First-principles data

compound, space group, case, method, remark, result, measured
NaMnAs, P4/nmm, at 4.5 GPa, hybrid DFT (HSE06), doubtful: it relaxed to a cell whose proportions differ from the given one's by over 8%, incompressibility 53 GPa, -
copper germanium selenide, "Cc, #9", -, hybrid DFT (HSE06), -, theoretical electronic band gap 0.50 eV, "band gap 0.81 eV (300 K, optical absorption edge)"
BaAu2Bi2, P21/m, -, r2SCAN-L, -, density of electronic states g(E) within roughly 0.2 eV on either side of the Fermi level 0.338 states/eV per atom, -
ditantalum pentoxide, "Pmmn, #59", uniaxially strained by -1% along [100], hybrid DFT (HSE06), -, theoretical Eg^dir 4.168 eV, "unstrained Ta2O5 (Amm2): band gap 4.0 eV (powder, diffuse reflectance)"